{"formula": "BaZnC2O6", "sg": "R3, rhombohedral", "xc": "r2SCAN", "average volume per atom [Å^3/atom]": 12}
{"formula": "corundum-type Nb2Mg4O9", "xc": "r2SCAN", "average volume per atom [Å^3/atom]": 11, "experiment": "volume 10.79 Å³/atom (diffraction)"}
{"formula": "InLuO3", "sg": "Ibca, orthorhombic", "xc": "HSE06", "average volume per atom [Å^3/atom]": 14}
{"formula": "Ga10Ge2O19", "sg": "Cmc21", "xc": "r2SCAN", "average volume per atom [Å^3/atom]": 12}
{"formula": "Hf3Sc5N8", "sg": "R-3m, rhombohedral", "xc": "r2SCAN", "average volume per atom [Å^3/atom]": 11}
{"formula": "Sc2Cl3", "sg": "C2/m, monoclinic", "xc": "vdW-DF3-opt2", "average volume per atom [Å^3/atom]": 22}
{"formula": "KC4O3N2H4I", "sg": "P2_1/c, monoclinic", "xc": "r2SCAN", "average volume per atom [Å^3/atom]": 15}
{"formula": "AlAsO4", "sg": "P3_121, trigonal", "xc": "r²SCAN0", "average volume per atom [Å^3/atom]": 14, "experiment": "volume 13.61 Å³/atom (173 K, diffraction)"}
{"formula": "theta-Al2O3", "sg": "C2/m", "xc": "PBEsol", "average volume per atom [Å^3/atom]": 9, "experiment": "volume 9.37 Å³/atom (diffraction)"}
{"formula": "TiFe2Ba3O8", "sg": "Ama2, orthorhombic", "xc": "r²SCAN+U", "average volume per atom [Å^3/atom]": 14}
{"formula": "ReV2C", "sg": "P6_3/mmc, hexagonal", "xc": "r2SCAN", "average volume per atom [Å^3/atom]": 12}
{"formula": "TcSn16Ca7O32", "sg": "Cm, monoclinic", "xc": "r2SCAN", "average volume per atom [Å^3/atom]": 15}
{"formula": "OsSb", "sg": "P6_3/mmc, hexagonal", "xc": "r2SCAN", "average volume per atom [Å^3/atom]": 20}
{"formula": "Zn8(TeO)(O2)7", "sg": "R3", "xc": "r²SCANh", "average volume per atom [Å^3/atom]": 11}
{"formula": "Ru4MnTa3", "sg": "P4/mmm, tetragonal", "xc": "r2SCAN", "average volume per atom [Å^3/atom]": 15}
{"formula": "Y2SrO4", "sg": "Pnma, orthorhombic", "xc": "r²SCAN+rVV10", "average volume per atom [Å^3/atom]": 14, "experiment": "volume 14.58 Å³/atom (diffraction)"}
{"formula": "AgCa", "sg": "Pm-3m, cubic", "xc": "r2SCAN", "average volume per atom [Å^3/atom]": 25, "experiment": "AgCa (Cmcm): volume 27.05 Å³/atom (diffraction)"}
{"formula": "ZnMg2O3", "sg": "P-3m1, trigonal", "xc": "HSEsol", "average volume per atom [Å^3/atom]": 9}
{"formula": "Mg4GeS6", "sg": "Cc, monoclinic", "xc": "HSE06", "average volume per atom [Å^3/atom]": 22}
{"formula": "Ag2HgSnTe2S2", "sg": "C2", "xc": "r²SCAN+rVV10", "average volume per atom [Å^3/atom]": 28}
{"formula": "Ti3Mn2O8", "sg": "P4_332, cubic", "xc": "r2SCAN", "average volume per atom [Å^3/atom]": 12}
{"formula": "Be2Ge2SbP3", "sg": "C2, monoclinic", "xc": "r2SCAN", "average volume per atom [Å^3/atom]": 19}
{"formula": "Sc4TcGa", "sg": "P21/m", "xc": "r2SCAN", "average volume per atom [Å^3/atom]": 20}
{"formula": "Ti3TlC", "sg": "Pm-3m", "xc": "r2SCAN", "average volume per atom [Å^3/atom]": 15}
{"formula": "CdLi4O3", "sg": "R-3m, rhombohedral", "xc": "r2SCAN", "average volume per atom [Å^3/atom]": 9}
{"formula": "WAs2", "sg": "C2/m, monoclinic", "case": "ISPIN = 1", "xc": "r²SCAN+rVV10", "average volume per atom [Å^3/atom]": 17}
{"formula": "Zn3Rh2Li", "sg": "Cmmm, orthorhombic", "xc": "r²SCAN+rVV10", "average volume per atom [Å^3/atom]": 13}
{"formula": "Ta2CoMg2O8", "sg": "C2/c, monoclinic", "xc": "r²SCAN+U", "average volume per atom [Å^3/atom]": 11}
{"formula": "HfMg2S4", "sg": "Pnma, orthorhombic", "xc": "r2SCAN", "average volume per atom [Å^3/atom]": 22}
{"formula": "ordered Hg0.5Cd0.5Se", "sg": "P-4m2, tetragonal", "xc": "r²SCAN+rVV10", "average volume per atom [Å^3/atom]": 29}
{"formula": "ZnTlLiS2", "sg": "I-4m2, tetragonal", "xc": "r²SCANh", "average volume per atom [Å^3/atom]": 21}
{"formula": "Er3Cu4Ge4", "sg": "Immm", "xc": "r2SCAN", "average volume per atom [Å^3/atom]": 17, "experiment": "volume 17.19 Å³/atom (diffraction)"}